Computed values

Task: estimate the PET-OMAD-S (machine-learned potential) result for ordered Sr0.5Ca0.5WO4 [I-4, tetragonal].
Answer: cell volume per atom 13.6 Å³/atom

As measured, unstrained AlN (2H, P63mc) has a band gap of 6.2 eV (direct).
Q: What does HSE give for wurtzite AlN [P63mc, hexagonal] (under uniaxial strain of +1% in the [11-20] direction)?
A: The calculated band gap Eg is 5.46 eV.

Task: estimate the GGA-PBEsol result for SrCu2P2 [I4/mmm, tetragonal] (in the SrCu2As2 lattice).
Answer: density of states within about 0.2 eV of the Fermi energy 0.411 states/eV per atom

Q: What does GGA-PBEsol give for Ta2NbCN2 [P-6m2]?
A: The ρ is 12.64 g/cm3, the avg. NN distance rNN is 2.216 Å, the unit-cell parameter a is 2.961 Å, the unit-cell parameter c is 8.559 Å and the average distance from the Nb site to its 6 nearest neighbors is 2.214 Å.

Measurements on unstrained CoAl (Pm-3m) find a band gap of 0 eV (metallic, no gap).
Q: What does DFT-LDA give for beta-CoAl (under uniaxial strain of -2% in the [001] direction)?
A: The calculated band gap Eg is 0.00 eV.

Task: estimate the rev-vdW-DF2 result for L12 Pd3Sn [Pm-3m, cubic].
Answer: incompressibility 149 GPa

Q: What does GGA-PBEsol give for pyrite-type AuSb2 (pressurized to 4 GPa)?
A: The incompressibility is 108 GPa.

In the lab, LiF (Fm-3m) at ambient pressure shows a volume of 8.17 Å³/atom (diffraction).
Q: What does PET-MAD-S 1.6 (machine-learned potential) give for LiF [Fm-3m, cubic] (pressurized to 4.5 GPa)?
A: The cell volume per atom is 7.6 Å³/atom.